First-principles data

formula, symmetry, system, expt., theory, remark, result
monoclinic zinc cadmium tungsten nitride ZnCd2WN4, "Pc, no. 7", "+1.5% (001) biaxial strain, out-of-plane dimension fixed", -, GGA-PBEsol, -, directionally averaged hole effective mass (harmonic mean) 1.253 m_e; strain energy 5.643 meV/atom; average in-plane stress (tensile positive) 4.337 GPa
monoclinic Pb2SO5, "C2/m, no. 12", -, volume = 15.61 Å³/atom (diffraction), GGA-PBEsol, -, volume per atom 15.6 Å³/atom
triclinic lead(II) oxalate, "P-1, no. 2", "biaxial ε_∥ = +1%, (001) plane", -, r2SCAN+rVV10, -, calculated smallest valence-to-conduction band gap at the same k-point 3.095 eV
orthorhombic GeWO5, "Pmma, no. 51", -, -, CHGNet 0.3.0 (machine-learned potential), -, "arithmetic mean of the Voigt and Reuss shear moduli 83.87 GPa; VRH-averaged elastic modulus E 222.2 GPa; polycrystalline Poisson's ratio ν (Hill average) 0.325; speed of sound (longitudinal, polycrystalline) 6.790 km s⁻¹; polycrystalline shear wave velocity 3.459 km s⁻¹; elastic Debye temperature θ_D 512.9 K"
CoAgAl2, P4/mmm, -, -, LDA, -, net spin moment 0.00 Bohr magnetons per atom
trigonal GaBPAs, "P3m1, no. 156", "-2.4% (0001) biaxial strain, out-of-plane dimension fixed", -, r²SCAN, -, mean distance to the closest neighbouring atom 2.136 angstrom; minimum first-shell distance around P 2.103 angstrom; largest P–ligand distance in the first coordination shell 2.316 angstrom
MnFeF4, P-4m2, -, -, PBE+U, -, net spin moment 0.00 Bohr magnetons per atom
tetragonal strontium hafnium zirconium oxide Sr2HfZrO6, "I4/m, no. 87", "biaxial ε_∥ = -2%, (110) plane", -, MACE-MPA-0+D3(BJ) (machine-learned potential), -, volume per atom 13.5 Å³/atom
trigonal InGaAsSb, "P3m1, no. 156", -, -, GGA-PBEsol, -, lowest q = 0 optical phonon frequency ν_opt (minus sign if imaginary) 32.57 cm^-1
tetragonal tin tungsten oxide SnWO5, "I4mm, no. 107", -, -, r²SCAN, doubtful, directionally averaged hole effective mass (harmonic mean) 1.508 m_e
Pb2HgSn2Te5, P4mm, -1% biaxial strain in the (001) plane, -, r²SCAN, -, volume per atom 31.2 Å³/atom
tetragonal lead germanide PbGe4, "I-4m2, no. 119", -, -, PW91, doubtful, N(E) within ~0.2 eV of E_F 0.149 states/eV per atom
tetragonal potassium sodium selenide KNaSe, "P4/nmm, no. 129", -, -, PET-MAD-S 1.6+D3(BJ) (machine-learned potential), without LO-TO splitting, highest phonon wavenumber at q = 0 (without LO–TO splitting) 203 cm^-1
6H-cadmium diiodide, "P3m1, no. 156", -, CdI2 (R-3m): volume = 35.47 Å³/atom (diffraction), LDA, -, volume per atom 33.7 Å³/atom
tetragonal tin silicide SnSi7, "P-4m2, no. 115", with the lattice vectors of GeSi7, -, GGA-PBE, -, calculated E_gap 0.15 eV
MoMnB8, P2/m, -, -, GGA-PBEsol, -, N(E) within ~0.2 eV of E_F 0.159 states/eV per atom; spin polarisation near the Fermi level 20.95 %; largest single-site spin moment (m_max) 0.621 Bohr magnetons